[rev-vdW-DF2] PtSSe [R-3m, no. 166], R-3m ordering, 38% unlike pairs: E_form = -0.4 eV atom⁻¹
[MACE-MPA-0 (machine-learned potential)] ScZn2SbO6 [R3, no. 146]: E_form = -2.1 eV atom⁻¹
[vdW-DF3-opt2] Sr3Ga [P4/mmm, no. 123] (remark: doubtful: it includes the strain energy of another functional's geometry): E_form = -0.2 eV atom⁻¹
[SevenNet-l3i5+D3(BJ) (machine-learned potential)] SrNb2O6 (strontium metaniobate) [P-31m, no. 162]: E_form = -2.8 eV atom⁻¹
[r²SCAN] La2Pt4GaAl3 [P-4m2, no. 115]: E_form = -1.2 eV atom⁻¹
[r2SCAN+SOC] La4SbP2S [P2/m, no. 10]: E_form = -1.9 eV atom⁻¹
[LDA] Sr2TiPtO6 [I4/m, no. 87] (remark: doubtful: it includes the strain energy of another functional's geometry): E_form = -2.7 eV atom⁻¹
[PBEsol] VNi3 [P63/mmc]: E_form = -0.2 eV atom⁻¹
[RPA@r2SCAN] Ti2CN [C2/m, no. 12]: E_form = -1.4 eV atom⁻¹
[PBEsol] Sr3Ta2TiO9 [P-3m1, no. 164]: E_form = -3.1 eV atom⁻¹
[PET-OMat-S (machine-learned potential)] ZrTaNi2Au2Al2 [P3m1, no. 156]: E_form = -0.5 eV atom⁻¹
[BLYP] RuCo2Ni [Cm] (remark: doubtful: it includes the strain energy of another functional's geometry): E_form = 0.2 eV atom⁻¹
[HSE06] SbGaO3 [Pm-3m, no. 221]: E_form = -1.1 eV atom⁻¹
[PET-OMAD-S (machine-learned potential)] RbKC2 [P-1, no. 2]: E_form = 0.4 eV atom⁻¹
[LDA] Zr4Ni5Pt3Sn4 [P-43m, no. 215] (remark: doubtful: it includes the strain energy of another functional's geometry): E_form = -0.6 eV atom⁻¹
[rSCAN] Ba4CuAuAs2 [P4/mmm, no. 123]: E_form = -0.9 eV atom⁻¹
[r²SCAN] nickel(II) orthosilicate spinel: E_form = -2.0 eV atom⁻¹; vs measured: formation enthalpy = -1390 kJ/mol (powder, 298.15 K)
[r²SCAN] TaRu4Au [F-43m]: E_form = 0.2 eV atom⁻¹
[vdW-DF2] AlAs (aluminium arsenide) [Cmcm, no. 63] (remark: doubtful): E_form = -0.2 eV atom⁻¹; vs measured: AlAs (F-43m): formation enthalpy = -27.8 kcal/mol (298 K)
[PBEsol] CoRu3Cu4 [P4mm, no. 99]: E_form = 0.2 eV atom⁻¹
[PET-OMat-S (machine-learned potential)] MgCd2SSe2 [P3m1, no. 156]: E_form = -0.7 eV atom⁻¹
[r²SCAN] Mn5C2 [C2/c, no. 15]: E_form = 0.2 eV atom⁻¹
[LDA] RuRh3Co2 [P3m1, no. 156] (remark: doubtful: it includes the strain energy of another functional's geometry): E_form = 0.1 eV atom⁻¹
[MACE-MPA-0 (machine-learned potential)] ZrCu2Sn [P63/mmc]: E_form = -0.3 eV atom⁻¹
[SevenNet-l3i5 (machine-learned potential)] MgSc2O4 [Cmce, no. 64]: E_form = -3.1 eV atom⁻¹
[WC] SrNa2SiTe4 [I222, no. 23]: E_form = -0.8 eV atom⁻¹
[RPA@r2SCAN] GaBi (gallium bismide) [P2/m, no. 10] (remark: doubtful: it includes the strain energy of another functional's geometry): E_form = 0.2 eV atom⁻¹
[PBEsol] W6Os7 [R-3m, no. 166]: E_form = 0.2 eV atom⁻¹
[HSE06] LiAlSiS4 [I-4, no. 82]: E_form = -1.1 eV atom⁻¹
[LDA] PbSn2MgS4 [P2/m, no. 10]: E_form = -0.9 eV atom⁻¹
[PBEsol] In2PBi [I-42d, no. 122]: E_form = -0.1 eV atom⁻¹
[r²SCAN] Rb2KHg3Sb2 [R-3m, no. 166]: E_form = -0.2 eV atom⁻¹